## WC-type HfS
DFT-PBEsol results
density: 10.54 g/cm³
mean distance to the nearest neighbour: 2.579 Å
lattice constant a: 3.353 Å
lattice constant c: 3.407 Å
mean distance from the Hf site to its 6 nearest neighbours: 2.579 Å
experimental value: a = 3.375, c = 3.435 Å (hexagonal)

## GaAl2P3 (Imm2)
DFT-PBEsol results
density: 2.945 g/cm³
mean distance to the nearest neighbour: 2.362 Å
lattice constant a: 3.862 Å
lattice constant b: 11.59 Å
lattice constant c: 5.459 Å
mean distance from the P site to its 4 nearest neighbours: 2.365 Å

## Al8Te2Se3S3 (Cm)
r2SCAN+D3(BJ) results
density: 3.299 g/cm³
mean distance to the nearest neighbour: 2.422 Å
lattice constant a: 16.66 Å
lattice constant b: 3.764 Å
lattice constant c: 12.97 Å
β of the conventional cell: 95.97 °

## In3AlN3As (Pmmm)
DFT-PBE results
density: 6.676 g/cm³
mean distance to the nearest neighbour: 2.238 Å
lattice constant a: 3.267 Å
lattice constant b: 5.014 Å
lattice constant c: 7.416 Å
mean distance from the N site to its 6 nearest neighbours: 2.404 Å

## BePbS2 (P4/mmm)
DFT-PBE results
density: 5.540 g/cm³
mean distance to the nearest neighbour: 2.740 Å
lattice constant a: 3.916 Å
lattice constant c: 5.479 Å
mean distance from the Be site to its 6 nearest neighbours: 2.759 Å

## TiWCo3Ni3 (Pmm2)
DFT-PBE results
density: 10.39 g/cm³
mean distance to the nearest neighbour: 2.517 Å
lattice constant a: 3.533 Å
lattice constant b: 3.607 Å
lattice constant c: 7.333 Å
mean distance from the Co site to its 12 nearest neighbours: 2.545 Å

## rutile MoO2 (P42/mnm)
DFT-PBE results
density: 6.389 g/cm³
mean distance to the nearest neighbour: 1.972 Å
lattice constant a: 4.940 Å
lattice constant c: 2.725 Å
mean distance from the Mo site to its 6 nearest neighbours: 2.019 Å
experimental value: a = 4.847, c = 2.814 Å (diffraction); MoO2 (monoclinic, P21/c): density = 6.34 g/cm³

## HfPtNi2Si4 (Pm)
DFT (r2SCAN) results
density: 8.697 g/cm³
mean distance to the nearest neighbour: 2.354 Å
lattice constant a: 5.058 Å
lattice constant b: 3.508 Å
lattice constant c: 6.701 Å
β of the conventional cell: 104.4 °

## Cd2PF (R-3m), at 5 GPa
DFT-PBEsol results
density: 7.435 g/cm³
mean distance to the nearest neighbour: 2.709 Å
shortest distance from F to its first shell of neighbours: 2.708 Å
longest distance from F to its first shell of neighbours: 2.708 Å
change in volume: -12.88 %

## NbAs (Fm-3m)
DFT-PBEsol results
density: 7.867 g/cm³
mean distance to the nearest neighbour: 2.607 Å
lattice constant a: 5.213 Å
mean distance from the As site to its 6 nearest neighbours: 2.607 Å
experimental value: NbAs (tetragonal, I41md): density = 7.93 g/cm³

## Hg2ZnS2Se (I-4m2)
DFT-PBEsol results
density: 6.971 g/cm³
mean distance to the nearest neighbour: 2.465 Å
lattice constant a: 4.057 Å
lattice constant c: 17.64 Å
mean distance from the Hg site to its 4 nearest neighbours: 2.587 Å

## Cd2TeS (P4/mmm)
DFT-PBE results
density: 6.387 g/cm³
mean distance to the nearest neighbour: 2.923 Å
lattice constant a: 4.133 Å
lattice constant c: 5.851 Å
mean distance from the Cd site to its 6 nearest neighbours: 2.924 Å

## ZrMo2N3 (Immm)
DFT (r2SCAN) results
density: 8.221 g/cm³
mean distance to the nearest neighbour: 2.149 Å
lattice constant a: 3.105 Å
lattice constant b: 4.366 Å
lattice constant c: 9.688 Å
mean distance from the Mo site to its 6 nearest neighbours: 2.249 Å

## Ge2BiScS5 (P3m1)
rev-vdW-DF2 results
density: 4.718 g/cm³
mean distance to the nearest neighbour: 2.648 Å
lattice constant a: 3.842 Å
lattice constant c: 15.40 Å
mean distance from the Sc site to its 6 nearest neighbours: 2.631 Å

## LaTaO4 (C2/m)
DFT-PBEsol results
density: 6.436 g/cm³
mean distance to the nearest neighbour: 1.999 Å
lattice constant a: 13.96 Å
lattice constant b: 3.998 Å
lattice constant c: 7.374 Å
β of the conventional cell: 105.7 °

## Li4CaZnSn2 (R-3m)
DFT-PBE results
density: 3.874 g/cm³
mean distance to the nearest neighbour: 2.779 Å
lattice constant a: 4.762 Å
lattice constant c: 24.27 Å
mean distance from the Zn site to its 8 nearest neighbours: 2.803 Å